{"formula": "Ba3SrNb2O9", "sg": "No. 164", "case": "N on the O site (6-fold site), 1 out of 18", "xc": "SevenNet-l3i5 (machine-learned potential)", "substitution energy [eV]": 4.90}
{"formula": "BaZrO3", "sg": "No. 74", "xc": "SevenNet-l3i5 (machine-learned potential)", "mean atomic volume [Å³/atom]": 15.4, "experiment": "BaZrO3 (Pm-3m): volume = 14.73 Å³/atom (diffraction)"}
{"formula": "W", "case": "film, in (110) orientation,, thickness t ≈ 11 Å", "xc": "GGA-PBE", "near-Fermi-level density of states (DOS, window half-width ≈ 0.2 eV) [states/eV per atom]": 0.689}
{"formula": "Pd2As", "sg": "P31m", "case": "neutral Pd vacancy (11-fold site), 27-atom cell", "xc": "r²SCAN", "near-Fermi-level density of states (DOS, window half-width ≈ 0.4 eV) [states/eV per atom]": 0.490}